DFT results

crystal & space group & system & functional & volume [Å³/atom] & experiment \\
\hline
TiSi$_2$C$_2$Sn & P3m1, No. 156 & at 8 GPa & MACE-MPA-0 (machine-learned potential) & 13.2 & - \\
monoclinic hafnium(IV) oxide & P2$_1$/c, No. 14 & - & PBE & 11.8 & volume 11.53 Å³/atom (diffraction) \\
rock-salt TiN & Fm-3m & -1.2% uniaxial strain along [111] & TPSS & 9.5 & unstrained TiN (Fm-3m): volume 9.51 Å³/atom (diffraction) \\
zirconium orthogermanate (ZrGeO$_4$) & Cmmm, No. 65 & at 1.5 GPa & PET-OMat-S (machine-learned potential) & 11.4 & ZrGeO4 (I41/a) at ambient pressure: volume 10.41 Å³/atom (diffraction) \\